Computed values

Te4S5 (C2, monoclinic) by r²SCAN+rVV10 → compression modulus 21 GPa
MgCdGe2As4 (I-4) by r²SCAN+rVV10 → compression modulus 63 GPa
ScGa2Al (111) (P4/mmm, tetragonal) by r2SCAN → WF 4.3 eV
Cu2CdSiTe4 (Pmn21, orthorhombic) by r2SCAN → compression modulus 53 GPa
Cs2MgCl4 (I4/mmm), (001) surface by r²SCAN+rVV10 → specific surface energy 0.1 J/m^2
RbAg2TaTe4 (I-42m, tetragonal) by HSE06 → calculated lowest direct bandgap 0.51 eV, bandgap calculated with spin–orbit coupling (SOC) 0.47 eV
MoSeI (F-43m) by r²SCAN+rVV10 → shear modulus 38 GPa, modulus of elasticity in tension 93 GPa
LuSnF7 (P21/c, monoclinic) by r2SCAN → calculated E_gap 5.6 eV
Ti3CN (P3112, trigonal) by r2SCAN → shear modulus 129 GPa, modulus of elasticity in tension 317 GPa
TlReO4 (I41/a) by HSE06 → average volume per atom 20 Å³/atom; vs experiment: TlReO4 (P21/c): volume 18.22 Å³/atom (diffraction)
LiYTe2 (P-3m1, trigonal) by r2SCAN → formation energy per atom -1.5 eV/atom
LiMgZn12AlGeF32 (P1, triclinic) by r²SCAN+rVV10 → average volume per atom 11 Å³/atom
IrSn2 (331) (Fm-3m, cubic) by r2SCAN → specific surface energy 1.0 J/m^2
AgWO3 (Pm-3m, cubic) by r2SCAN → compression modulus 245 GPa
InGaAs2 (P-42c) by r2SCAN → compression modulus 64 GPa
GdSn23O47F (Amm2, orthorhombic) by r2SCAN (remark: the magnetic order is undecided) → maximum local magnetic moment 6.79 Bohr magnetons, saturation magnetization 0.09 T, energy of the lowest non-ferromagnetic order relative to the ferromagnetic state 0.0 meV per magnetic atom
RbV4O10 (001) (P21/m, monoclinic) by r2SCAN → ionization potential 3.9 eV
KSn2Ge3 (Cmcm, orthorhombic) by r2SCAN → crystal density 4.91 g/cm³, energy above the convex hull of competing phases 33 meV per atom, cohesion energy 3.27 eV/atom, total density of states (TDOS) at EF 0.19 per eV per atom
GaGeH3CO3 (P-1) by HSE06 → calculated E_gap 5.3 eV
Re2FeNi12Rh8B6 (Fm-3m, cubic) by r2SCAN → calculated E_gap 0.0 eV
Hg3As4O12I2 (P-1, triclinic) by r²SCAN+rVV10 → calculated E_gap 1.4 eV
B20 AuBe by r2SCAN → formation energy per atom -0.1 eV/atom
Sc4Hf3ZrFe16 (111) (P-43m, cubic) by r2SCAN → specific surface energy 2.3 J/m^2
RbCuSc2Zr2F16 (001) (P-1, triclinic) by r2SCAN → specific surface energy 0.4 J/m^2
Ni2Pd4Cu3In3 (P-1, triclinic) by r2SCAN → average volume per atom 15 Å³/atom
Al4Ge3O12 (I222) by a search for surface states (r²SCAN) (remark: may differ on a face or cut of like energy) → calculated part of the energy gap Eg taken up by surface states 0.56 eV, calculated energy by which filled surface states extend into the bandgap 0.46 eV, calculated intrusion of empty surface bands into the bulk gap 0.10 eV
Cr4GaB4 (Pmmm, orthorhombic) by r2SCAN → average volume per atom 9 Å³/atom
magnesium fluoride (MgF2) (Fd-3m, cubic) by r²SCAN+rVV10 → net magnetization 0.0 μB per atom
Pt5AgP (P4/mmm, tetragonal) by r2SCAN → calculated E_gap 0.0 eV
Rb2Si4O9 (P31m) by r²SCAN+rVV10 → calculated lowest direct bandgap 4.10 eV
Zn6As3Br2Cl (021) (Pbam, orthorhombic) by r²SCAN+rVV10 → specific surface energy 0.4 J/m^2
NaInSnO4 (Pmc21, orthorhombic) by HSE06 → calculated lowest direct bandgap 3.36 eV